Computed values

* rocksalt ScAs (space group Fm3̄m), +1.2% biaxial strain in the (001) plane: r2SCAN (remark: without LO-TO splitting) highest-frequency Γ mode without LO–TO splitting 240 cm⁻¹
* AlB2-type MgB₂ (space group P6/mmm), -1.6% uniaxial strain along [0001]: CHGNet 0.3.0 (machine-learned potential) strain energy per atom 1.103 meV atom⁻¹, uniaxial stress (tension positive) -1.898 GPa
* ZnSe, +2% uniaxial strain along [111], other dimensions held: Stillinger-Weber (force field) strain energy per atom 3.019 meV atom⁻¹, uniaxial stress (tension positive) 2.167 GPa
* cubic WRb₃ (space group Fm3̄m): PBEsol formation energy from the elements 2.1 eV/atom
* B2 AuZn (space group Pm-3m): PBE volume per atom 16 Å3/atom; vs lab value: volume 15.58 Å³/atom (diffraction)
* hexagonal ScBaGeH (space group P6̄m2): PBEsol VRH shear modulus G 28.67 GPa, modulus of elasticity (Hill average) 72.31 GPa, isotropic Poisson ratio (VRH) 0.261, polycrystalline longitudinal sound velocity 4.271 km/s, polycrystalline transverse sound velocity 2.428 km/s, Debye temperature ΘD from the average sound velocity 287.5 K
* β-cristobalite SiO₂ (space group I4̄2d), -1.5% biaxial strain in the (110) plane: non-SCC DFTB (tight binding) volume per atom 14 Å3/atom; vs lab value: unstrained SiO2 (P3121): volume 12.58 Å³/atom (diffraction)
* Pt2CuIn (space group P4/mmm): MACE-MPA-0 (machine-learned potential) (remark: without LO-TO splitting) highest-frequency Γ mode without LO–TO splitting 177 cm⁻¹
* hexagonal WTa₂N₃ (space group P6̄m2): PBEsol volume per atom 10 Å3/atom
* rhombohedral AlLaO₃, +1% biaxial strain in the (0001) plane: PBEsol length of lattice vector a 5.413 Å, cell parameter along the c axis 13.00 Å, volumetric mass density 6.461 g/cm3, average distance from each atom to its closest neighbor 2.029 Å, shortest Al–neighbor distance in the first coordination shell 1.914 Å, maximum distance from Al to its first-shell neighbors 1.914 Å; vs lab value: unstrained AlLaO3 (pseudo-cubic perovskite, R-3c): a = 3.79 Å (single crystal, pseudo-cubic lattice parameter); unstrained AlLaO3 (rhombohedral perovskite, R-3c): density 6.51 g/cm³
* hexagonal Pd₅Sr (space group P6/mmm): PBEsol room-temperature resistivity 19 micro-ohm cm
* TiTaNb2 (space group P4mm): PET-OMat-S (machine-learned potential) second-order elastic constant C11 188.7 GPa, second-order elastic constant C12 121.3 GPa, second-order elastic constant C13 127.9 GPa, second-order elastic constant C33 171.7 GPa, second-order elastic constant C44 -9.94 GPa
* rhombohedral ordered InP₀.₇₅As₀.₂₅ (space group R3m): LDA volume per atom 25 Å3/atom
* Nb: PBEsol volume per atom 17 Å3/atom; vs lab value: volume 18.07 Å³/atom (diffraction)
* zincblende ZnS, at 10 GPa: GW (G0W0@PBE) calculated E_gap 3.8 eV; vs lab value: ZnS (zincblende, F-43m) at ambient pressure: band gap 3.7 eV (300 K)
* cubic NaSr (space group Pm3̄m): r2SCAN formation energy from the elements 0.0 eV/atom